How well do first-principles methods describe HfNCl (R-3m)?

### Highest zone-center phonon (calculated without LO-TO splitting)
| source | value | notes |
|---|---|---|
| measured | 633 cm⁻¹ | Raman spectroscopy |
| optB88-vdW | 618.5 cm⁻¹ | calculated |
| PBE+D3(BJ) | 620.1 cm⁻¹ | calculated |
| r²SCAN | 627 cm⁻¹ | calculated |
| r2SCAN+rVV10 | 635 cm⁻¹ | calculated |
| GGA-PBEsol | 626.8 cm⁻¹ | calculated |
| MACE-MPA-0+D3(BJ) (machine-learned potential) | 610 cm⁻¹ | calculated |

### Lattice constant c
| source | value | notes |
|---|---|---|
| measured | 27.71 Å | beta (SmSI-type), hexagonal setting, powder XRD |
| PBE+D3(BJ) | 27.56 Å | calculated |
| HSE | 30.63 Å | calculated |

### Lattice constant a
| source | value | notes |
|---|---|---|
| measured | 3.58 Å | beta (SmSI-type), hexagonal setting, powder XRD |
| measured | 3.577 Å | single crystal, single-crystal X-ray diffraction |
| PBE+D3(BJ) | 3.564 Å | calculated |
| HSE | 3.579 Å | calculated |